First-principles data

r²SCAN predicts that Gd<sub>2</sub>Ir<sub>3</sub>Pt [No. 166] has a density of 16.51 g/cm³, an energy above competing phases of 16 meV/atom, a cohesive energy of 6.74 eV/atom and a states at Fermi level of 0.63 per eV per atom.

GGA-PBE predicts that Li2SO4 [I-42d] has a net magnetic moment of 0.0 μB/atom.

r²SCAN gives Sr<sub>4</sub>CaPtIn<sub>2</sub> [No. 69] a net magnetic moment of 0.0 μB/atom.

r²SCAN+rVV10 predicts that BiCuSCl2 [Cmcm] has a volume of 21 Å³/atom. Experimentally, BiCuSCl2 (Cmcm) has a volume of 21.81 Å³/atom (diffraction).

r²SCAN gives Ca<sub>2</sub>FeTcO<sub>6</sub> [No. 14] a calculated band gap of 0.0 eV.

r²SCAN with independent particles and HSE06's gap, where absorption reaches 1 per μm predicts that Ti<sub>2</sub>SiO<sub>5</sub> [No. 141] (gap: HSE06, wavelength: 589, thickness: 500) has a photon energy at which absorption reaches 1 per μm of 2.37 eV.

r²SCAN+U predicts that Co2ClF3 [R-3m] has a largest atomic moment of 2.65 μB and a magnetisation of 0.75 T.

r²SCAN+rVV10 gives CsTcCl<sub>6</sub> [No. 15] a volume of 27 Å³/atom.

r²SCAN+U predicts that KCrF<sub>4</sub> [No. 63] has a volume of 15 Å³/atom.

r²SCAN+rVV10 gives La<sub>2</sub>O<sub>2</sub>I [No. 129] a formation energy of -3.1 eV/atom.

r²SCAN gives VSiB [No. 141] a formation energy of -0.6 eV/atom.

r²SCAN+rVV10 predicts that GdThO<sub>2</sub>N [No. 156] has a net magnetic moment of 0.0 μB/atom.

GGA-PBE gives Gd<sub>2</sub>Cu<sub>7</sub> [No. 63] a formation energy of -0.2 eV/atom.

r²SCAN+U gives Li<sub>3</sub>Ni<sub>2</sub>TaO<sub>6</sub> [No. 70] a formation energy of -2.2 eV/atom.

r²SCAN+rVV10 gives Rb<sub>2</sub>CrBr<sub>2</sub>Cl<sub>2</sub> [No. 64] (remark: the magnetic order is undecided) a net magnetic moment of 0.6 μB/atom.

r²SCAN predicts that BeB<sub>2</sub> [No. 186] has a calculated band gap of 0.0 eV.

r²SCAN+rVV10 predicts that carobbiite (KF) (no spin) has a shear modulus of 18.7 GPa and a Young's modulus of 48.1 GPa. In the lab, KF (Fm-3m) shows a Young's modulus of 41 GPa. In the lab, KF (NaCl structure, Fm-3m) shows a shear modulus of 16.7 GPa (polycrystal, 298 K, Voigt-Reuss-Hill average of single-crystal constants, from single-crystal elastic constants).

r²SCAN+rVV10 predicts that natroxalate (Na<sub>2</sub>C<sub>2</sub>O<sub>4</sub>) has a density of 2.44 g/cm³, an energy above competing phases of 19 meV/atom and a cohesive energy of 5.31 eV/atom.

r²SCAN+rVV10 predicts that TiFe<sub>2</sub>BeP [No. 129] has a volume of 12 Å³/atom.

GGA-PBE predicts that wurtz-stannite Cu<sub>2</sub>MgSiS<sub>4</sub> has a volume of 19 Å³/atom. In experiments on it, the volume is 18.83 Å³/atom (293 K, diffraction).

r²SCAN gives Pd<sub>2</sub>AgSn [No. 225] a density of 10.92 g/cm³, an energy above competing phases of 18 meV/atom, a cohesive energy of 3.96 eV/atom and a states at Fermi level of 0.36 per eV per atom.

GGA-PBE gives Cs3Sc2Br9 [P-3m1] a net magnetic moment of 0.0 μB/atom.

r²SCAN predicts that RaBiO3 [Pm-3m] has a formation energy of -1.9 eV/atom.

r²SCAN gives SrNi3Cu2Sb3 [Cmcm] a formation energy of -0.3 eV/atom.

r²SCAN predicts that NiGa<sub>4</sub>SiS<sub>4</sub> [No. 82] has a bulk modulus of 80 GPa.

r²SCAN+rVV10 predicts that hexagonal CsNiF<sub>3</sub> has a bulk modulus of 34 GPa.

HSE predicts that Ba<sub>2</sub>LaSbO<sub>6</sub> [No. 12] has a calculated band gap of 5.8 eV.

r²SCAN gives MgH2 [Fm-3m] a density of 1.65 g/cm³, a cohesive energy of 2.28 eV/atom and a states at Fermi level of 0.058 per eV per atom. As measured, MgH2 (P42/mnm) has a density of 1.4 g/cm³ and a cohesive energy of 658.3 kJ/mol, or 2.274 eV per atom (298 K).

r²SCAN+D4 predicts that Y<sub>2</sub>CdSeS<sub>3</sub> [No. 166] has a volume of 26 Å³/atom.

r²SCAN gives LiHCO<sub>3</sub> [No. 9] an electronic permittivity by r2SCAN of 2.25.

HSE gives Cs<sub>2</sub>MoO<sub>2</sub>S<sub>2</sub> [No. 15] a calculated band gap of 3.1 eV.

r²SCAN gives FePtCu [Imm2] a formation energy of -0.2 eV/atom.